Calculated properties

r2SCAN+D3 predicts that cubic iron disulphide (remark: of the electrons alone, at long wavelengths) has a refractive index of 3.89 and a birefringence of 0.000. Experiment gives it a refractive index of 3.07. RPBE gives NdAlO3 (R-3c) (remark: of the electrons alone, at long wavelengths) a refractive index of 2.13 and a birefringence of 0.0335. r2SCAN with independent particles and HSE06's gap, at 589 nm gives corundum-type Mg4Ta2O9 (P-3c1) (on the r2SCAN structure) a refractive index of 1.92 and a birefringence of 0.0615. revPBE predicts that trirutile cobalt(II) tantalate (remark: of the electrons alone, at long wavelengths) has a refractive index of 2.55 and a birefringence of 0.0890. r2SCAN+rVV10 with independent particles and HSE06's gap, at long wavelengths predicts that 2H-gallium monosulfide (lattice parameters and atomic positions from r2SCAN+rVV10) has a refractive index of 2.48 and a birefringence of 0.0485. In experiments on GaS (P63/mmc), the refractive index is 2.715 (at 633 nm). revPBE predicts that gray elemental selenium (remark: it relaxed far from the starting structure; of the electrons alone, at long wavelengths) has a refractive index of 1.77 and a birefringence of 0.963. In experiments on it, the refractive index is 2.737 (trigonal, single crystal, at 1150 nm, in the basal plane, 296 K) and the size of the birefringence is 1.04 (trigonal). r2SCAN+rVV10 with independent particles and HSE06's gap, at long wavelengths predicts that KI (Fm-3m) (on the r2SCAN+rVV10 structure) has a refractive index of 1.72 and a birefringence of 0.000. When it is measured, the refractive index is 1.673 (average index). r2SCAN+U with independent particles and G0W0's gap, at 589 nm gives chromic oxide (Cr$_{2}$O$_{3}$) (R-3c, No. 167) (based on the r²SCAN + U crystal structure) a refractive index of 2.51 and a birefringence of 0.0521. In experiments on Cr2O3 (R-3c), the refractive index is 2.5 (eskolaite, approximate value). r2SCANh gives gamma-CuBr (F-43m) (remark: of the electrons alone, at long wavelengths) a refractive index of 2.11 and a birefringence of 0.000. In the lab, it shows a refractive index of 2.12 (cubic). LDA predicts that monazite neodymium(III) phosphate (remark: of the electrons alone, at long wavelengths) has a refractive index of 1.89 and a birefringence of 0.0755. Experimentally, it has a refractive index of 1.793 (monazite, at 589 nm, least principal value, natural mineral). revPBE gives tetragonal spinel lithium zinc niobate (remark: of the electrons alone, at long wavelengths) a refractive index of 2.11 and a birefringence of 0.0636. r²SCAN gives α-TeO2 (P41212) (remark: of the electrons alone, at long wavelengths) a refractive index of 2.24 and a birefringence of 0.141. As measured, it has a refractive index of 2.35 and a size of the birefringence of 0.16 (paratellurite, single crystal, at 589 nm). r2SCAN with independent particles and G0W0's gap gives chalcopyrite-type zinc germanium diphosphide (geometry: r2SCAN) (remark: at long wavelengths) a refractive index of 3.14 and a birefringence of 0.0212. Experimentally, ZnGeP2 (I-42d) has a refractive index of 3.1 (chalcopyrite, mid-infrared) and a size of the birefringence of 0.0397 (single crystal, long-infrared value). PBE0 gives rock-salt ytterbium(II) sulfide (remark: of the electrons alone, at long wavelengths) a refractive index of 2.46 and a birefringence of 0.000. HSE06+D3 predicts that MgTe$_{2}$O$_{5}$ (Pbcn, No. 60) (remark: of the electrons alone, at long wavelengths) has a refractive index of 2.01 and a birefringence of 0.131. revPBE+D3 predicts that MgGa2S4 (C2/c) (remark: of the electrons alone, at long wavelengths) has a refractive index of 2.41 and a birefringence of 0.0570. r2SCAN+D3 gives tetragonal potassium azide (remark: of the electrons alone, at long wavelengths) a refractive index of 1.59 and a birefringence of 0.226. Experiment gives it a size of the birefringence of 0.14 (at 589 nm, approximate value). RPBE predicts that perovskite praseodymium scandium oxide (remark: of the electrons alone, at long wavelengths) has a refractive index of 2.21 and a birefringence of 0.0605. Measurements on PrScO3 (Pnma) find a refractive index of 2.2 (film, ellipsometry at 400 nm). PBE+U predicts that BiMg2VO6 (Pnma) (remark: of the electrons alone, at long wavelengths) has a refractive index of 1.99 and a birefringence of 0.165. r²SCAN gives zinc-blende AlP (F-43m) (on the r2SCAN+rVV10 structure) (remark: of the electrons alone, at long wavelengths) a refractive index of 2.71 and a birefringence of 0.000. Experiment gives AlP (F-43m) a refractive index of 3 (zincblende, 300 K). PBE+D3 gives indium monophosphide (InP) (remark: of the electrons alone, at long wavelengths) a refractive index of 3.34 and a birefringence of 0.000. When it is measured, the refractive index is 3.29 (at 1000 nm). r2SCAN+D3 gives Ga$_{2}$BaGe$_{2}$O$_{8}$ (P2$_{1}$/c, No. 14) (remark: of the electrons alone, at long wavelengths) a refractive index of 1.70 and a birefringence of 0.0226. r2SCANh gives RbTiO(AsO4) (Pna21) (remark: of the electrons alone, at long wavelengths) a refractive index of 1.83 and a birefringence of 0.0916. Experimentally, it has a refractive index of 1.9643 (single crystal, at 486.13 nm, greatest principal value, 293 K) and a size of the birefringence of 0.0782 (at 1064 nm). r2SCAN+D3 predicts that diopside (calcium magnesium disilicate) (C2/c, No. 15) (remark: of the electrons alone, at long wavelengths) has a refractive index of 1.69 and a birefringence of 0.0372. Experimentally, CaMgSi2O6 (C2/c) has a refractive index of 1.69 (diopside, at 589 nm, birefringent, single value) and a size of the birefringence of 0.031 (diopside, at 589 nm).